First-principles data

With DFT (LDA), we obtain for Pb2HfSnO6 in Fm-3m, No. 225 (remark: doubtful: it includes the strain energy of another functional's geometry) a formation enthalpy of -2.35 eV atom⁻¹.

Calculations on Cs4SnS4 in P-43m, No. 215 with DFT-PBEsol yield a formation enthalpy of -1.02 eV atom⁻¹.

With MACE-MPA-0 (machine-learned potential), we obtain for Si2SnGe in P-4m2 a formation enthalpy of 0.11 eV atom⁻¹.

With DFT-PBE, we obtain for ZrSiO4 in P-4m2, No. 115 a formation enthalpy of -2.56 eV atom⁻¹. Experiment gives ZrSiO4 (I41/amd) a formation enthalpy of -2035 kJ/mol (powder, 298 K, oxide melt solution calorimetry).

With DFT-PBE, we obtain for Mg2Pb2Se3Te in P3m1 a formation enthalpy of -0.73 eV atom⁻¹.

Calculations on Au3In2 in P-3m1 with vdW-DF-cx yield a formation enthalpy of -0.11 eV atom⁻¹.

Calculations on ordered In1.5Ga0.5O3 in R-3, No. 148 (R-3 chemical order, 12% hetero-pairs) with SevenNet-0+D3(BJ) (machine-learned potential) yield a formation enthalpy of -1.72 eV atom⁻¹.

Calculations on SnGeBi2Te5 in R3m, No. 160 with r2SCAN+rVV10 (remark: doubtful: it includes the strain energy of another functional's geometry) yield a formation enthalpy of -0.20 eV atom⁻¹.

Calculations on Ru2Ni2Cu3Al7 in P4mm, No. 99 with DFT (LDA) (remark: doubtful: it includes the strain energy of another functional's geometry) yield a formation enthalpy of -0.47 eV atom⁻¹.

Calculations on PbSiGe2 in R3m with SevenNet-0 (machine-learned potential) (remark: doubtful: it relaxed to a cell whose proportions differ from the given one's by over 8%) yield a formation enthalpy of 0.20 eV atom⁻¹.

Calculations on ordered InSb0.25P0.75 in P-43m, No. 215 with DFT-PBE yield a formation enthalpy of -0.17 eV atom⁻¹.

Calculations on Zr2SbAs3S12 in Pm, No. 6 with DFT-r2SCAN yield a formation enthalpy of -0.57 eV atom⁻¹.

Calculations on Ca3ZrCAs2 in P-6m2 with DFT-PBE yield a formation enthalpy of -0.53 eV atom⁻¹.

Calculations on HfNbTi2O8 in C222, No. 21 with DFT-PBEsol yield a formation enthalpy of -3.13 eV atom⁻¹.

With PW91, we obtain for ZrTi2O6 in C222, No. 21 (remark: doubtful: it includes the strain energy of another functional's geometry) a formation enthalpy of -3.12 eV atom⁻¹.

With PET-OMat-S (machine-learned potential), we obtain for MnPtNi6 in Fm-3m, No. 225 a formation enthalpy of -0.10 eV atom⁻¹.

Calculations on 2H-SiC (initialized in the wurtzite phase) with revPBE yield a formation enthalpy of -0.22 eV atom⁻¹. Measurements on SiC (phase not stated) find a formation enthalpy of -65.3 kJ/mol (298 K).

With DFT-PBEsol, we obtain for Li4YSbO6 in C2 a formation enthalpy of -2.32 eV atom⁻¹.

Calculations on ordered Na0.5K0.5Cl in R-3m, No. 166 with LAK yield a formation enthalpy of -2.22 eV atom⁻¹.

With r2SCAN+D3(BJ), we obtain for Ca3Ga2O5Cl2 in I4/mmm, No. 139 (remark: doubtful: it includes the strain energy of another functional's geometry) a formation enthalpy of -2.70 eV atom⁻¹.

With r2SCAN+rVV10, we obtain for ordered NiSi0.25Ge0.75 in Cm, No. 8 a formation enthalpy of -0.29 eV atom⁻¹.

Calculations on Sr2HfTaO6 in C2/m with LAK (remark: doubtful: it includes the strain energy of another functional's geometry) yield a formation enthalpy of -3.44 eV atom⁻¹.

With DFT-PBEsol, we obtain for ZnZrBr6 in R-3 a formation enthalpy of -1.27 eV atom⁻¹.

With SevenNet-0 (machine-learned potential), we obtain for ordered ScGa0.5Al0.5O3 in R3, No. 146 a formation enthalpy of -2.98 eV atom⁻¹.

With DFT-PBE, we obtain for HfWSi2 in P4/mmm, No. 123 a formation enthalpy of -0.17 eV atom⁻¹.

Calculations on ScTe in Fm-3m with PET-OMat-S (machine-learned potential) yield a formation enthalpy of -1.10 eV atom⁻¹.

With DFT-PBE, we obtain for Al4C2Sn in R3m, No. 160 a formation enthalpy of 0.08 eV atom⁻¹.

With SevenNet-0 (machine-learned potential), we obtain for ordered HgSe0.5Te0.5 in Pmc21, No. 26 a formation enthalpy of -0.20 eV atom⁻¹.

With rSCAN, we obtain for ScGaO3 in P63/mmc (remark: doubtful: it includes the strain energy of another functional's geometry) a formation enthalpy of -3.01 eV atom⁻¹.

With MACE-MPA-0 (machine-learned potential), we obtain for Ba2SnTiO6 in Pmm2, No. 25 a formation enthalpy of -2.77 eV atom⁻¹.

Calculations on Sc2CH2 in I-4m2, No. 119 with PET-OMat-S (machine-learned potential) yield a formation enthalpy of -0.27 eV atom⁻¹.

Calculations on FeCo3S8 in R-3 with WC (remark: doubtful: it includes the strain energy of another functional's geometry) yield a formation enthalpy of -0.57 eV atom⁻¹.